crystal & symmetry & system & theory & result & experiment \\
\hline
Ge2H4Mg3O9 & P31m & - & DFT-r2SCAN & crystallographic density Dx 3.20 g/cc; E_hull (compound itself excluded from the hull) -19 meV per atom; E_coh per atom 4.68 eV per atom & - \\
Al2C3Th2 & Pnnm & - & DFT-PBEsol & calculated band gap 0.0 eV & - \\
Li2MgO4Zr & I-4m2 & - & DFT-HSE06 & volume per atom 10 Å3/atom & - \\
ScNi2In2 & P-3m1 & - & r2SCAN+rVV10 & crystallographic density Dx 7.51 g/cc; E_hull (compound itself excluded from the hull) 20 meV per atom; E_coh per atom 4.27 eV per atom; total DOS at the Fermi energy 0.33 per eV per atom & - \\
CdWN2 & P63/mmc & - & DFT-r2SCAN & calculated band gap 0.0 eV & - \\
Ca3Ni4Sn4 & I-43m & - & DFT-r2SCAN & magnetic moment per atom 0.1 Bohr magnetons per atom & - \\
GeTeZr2 & R3m & - & DFT-r2SCAN & E_form -1.0 eV per atom & - \\
DyIr2Si2(100) surface & P4/nmm & - & DFT-r2SCAN & surface formation energy 1.9 J m-2 & - \\
SeSiY2 & Cmcm & - & DFT-r2SCAN & phonon-limited resistivity at 300 K along the most conductive direction (r2SCAN, with any spin-orbit correction) 27.31 μΩ-cm & - \\
HgMgS4Zn2 & I-42m & - & DFT-HSE06 & volume per atom 22 Å3/atom & - \\
CsCl-type RhZn & - & - & DFT-r2SCAN & room-temperature resistivity 5 μΩ-cm & - \\
AgPbS3Sb & P2_1/c & - & Boltzmann equation in r2SCAN & r2SCAN Boltzmann-equation mean phonon linewidth relative to frequency at 300 K 9.93 % & - \\
Ti5Ga3B & P63/mcm & (0001) surface & DFT-r2SCAN & surface formation energy 2.0 J m-2 & - \\
Na2CoGeO4 & Pc & - & r2SCAN+U, with HSE06's ε∞ & maximum phonon frequency ω_max at Γ (with NAC) 796 cm^-1 & - \\
Ag2FeSe4Sn & I-42m & - & DFT-r2SCAN & calculated band gap 0.5 eV & - \\
O6ThTi2 & C2/c & - & HSE06, of the electrons alone, at long wavelengths & birefringence 0.188; refractive index 2.188 & - \\
Sr3Al3TaSi2O14 & P321 & gap: HSE06, wavelength: 470, thickness: 500 & r2SCAN with independent particles and HSE06's gap, at 470 nm & refractive index n at 470 nm (below the direct band gap) 1.751; birefringence at 470 nm (if below the direct band gap) 0.020 & - \\
CoRu7 & P-6m2 & - & r2SCAN, for the best-conducting or the mean polarisation & first plasmon energy Ep (best-conducting or mean polarisation) 10.29 eV & - \\
Ag2HgSe2SiTe2 & P1 & no spin & HSEsol & calculated band gap 1.3 eV & - \\
fergusonite LaNbO4 & C2/c & - & DFT-HSE06 & calculated smallest direct gap 5.44 eV & optical gap 4.35 eV (from a fit that allows for excitons, at an unstated temperature, by diffuse reflectance, on a powder) \\
AgSc2Tl(331) surface & Fm-3m & - & r2SCAN+rVV10 & surface formation energy 1.4 J m-2 & - \\
Ag2S2Se2SiZn & C2 & - & DFT-r2SCAN & shear modulus 20 GPa; elastic modulus 53 GPa & - \\
N3PSi & P2_1 & - & DFT-HSE06 & calculated band gap 5.8 eV & - \\
Al5CoFe4(105) surface & P4/mmm & - & DFT-r2SCAN & surface formation energy 1.7 J m-2 & - \\